Calculated properties

[HSE06] spinel N4Sn3: calculated Eg = 1.77 eV; vs experiment: band gap 1.55 eV (γ, spinel)
[an independent-particle absorption spectrum (r2SCAN, shifted to HSE06's gap)] MgAsS3 (C2/m): 589 nm birefringence = 0.367, refractive index at a wavelength of 589 nm = 2.48, calculated offset of the absorption edge above Eg = 0.24 eV
[HSE06] Cs4O4Th (P42/nmc): calculated Eg = 3.78 eV
[r2SCAN+rVV10] AsKSn (P63mc): V/N = 31.4 Å^3/atom; vs experiment: volume 31.13 Å³/atom (diffraction)
[r2SCAN+rVV10] I5LiNa2 (C2/m): V/N = 34.4 Å^3/atom
[DD-r2SCANH] CoO3Sc (R3c): bandgap difference (lowest direct − fundamental, DD-r2SCANH) = 0.00 eV
[r2SCAN] Ag2MgSe2 (P-3m1): ε∞ (r2SCAN) = 8.84
[r2SCAN+rVV10] GaNbO6Sr2 (I4/mmm): V/N = 12.2 Å^3/atom